We ran r2SCAN on CN$_{2}$Ni in P$\bar{6}$m2 (at a pressure of 4 GPa) and found that its mean atomic volume is 10 Å³/atom. Experiment gives CN2Ni (P63/mmc) at ambient pressure a volume of 9.98 Å³/atom (293 K, diffraction).

We ran PET-OMat-S (machine-learned potential) on Cd3Hg3S2Se4 in P3m1 and found that its single-crystal elastic constant C44 is 13.28 GPa, its ν$_{VRH}$ is 0.350, its speed of sound (longitudinal, polycrystalline) is 3.228 km s⁻¹, its v$_{t}$ (polycrystal) is 1.549 km s⁻¹ and its θ$_{D}$ from the mean sound velocity is 168.6 K.

When Pd7Cd in Fm-3m is calculated with optB86b-vdW, the D(E) averaged from about 0.2 eV below to about 0.2 eV above E$_{F}$ is 1.470 states/eV per atom.

We ran PBEsol on BaCl$_{2}$HgO$_{2}$Sn in Cm (remark: doubtful) and found that its c-axis lattice parameter is 7.984 Å.

When AsInO$_{4}$ in Cmcm is calculated with MS-PBEl, the m$_{h}$* (harmonic average over directions) is 1.770 m_e.

We ran LDA on Sc4Se3SCl4 in Fmm2 (+2% biaxial strain in the (001) plane) and found that its E$_{strain}$ is 7.885 meV per atom and its mean in-plane stress σ$_{∥}$ (positive = tensile) is 2.699 GPa.

When ordered InP$_{0.2}$As$_{0.4}$Sb$_{0.4}$ in C2/m is calculated with PET-MAD-S 1.6 (machine-learned potential), the shear modulus (VRH average) is 28.53 GPa, the polycrystalline Young's modulus (Hill) is 73.17 GPa, the ν$_{VRH}$ is 0.282, the speed of sound (longitudinal, polycrystalline) is 3.739 km s⁻¹, the v$_{t}$ (polycrystal) is 2.059 km s⁻¹ and the θ$_{D}$ from the mean sound velocity is 234.8 K.

We ran LDA on CGeSi$_{8}$ in R3m and found that its D(E) averaged from about 0.2 eV below to about 0.2 eV above E$_{F}$ is 0.076 states/eV per atom.